First-principles data

Au2InSn3 in Pn-3m / DFT-r2SCAN / bulk modulus K 74 GPa
thorium monosilicide (ThSi) in #62 / DFT-r2SCAN / bulk modulus K 99 GPa
TlNb2CTe2 in P-3m1 / DFT-r2SCAN / bulk modulus K 59 GPa
vanadium nitride (VN) in #194 / DFT-r2SCAN / bulk modulus K 348 GPa; vs observed: VN (Fm-3m): bulk modulus 268 GPa (single crystal, film, Voigt-Reuss-Hill average of measured single-crystal elastic constants)
Yb2AsI in #166 / DFT-r2SCAN / bulk modulus K 35 GPa
ReCoB in Pnma / DFT-r2SCAN / bulk modulus K 374 GPa
antiperovskite InLa3N in #221 / DFT-r2SCAN / bulk modulus K 70 GPa
ZrTi2O2 in Cmmm / DFT-r2SCAN / bulk modulus K 197 GPa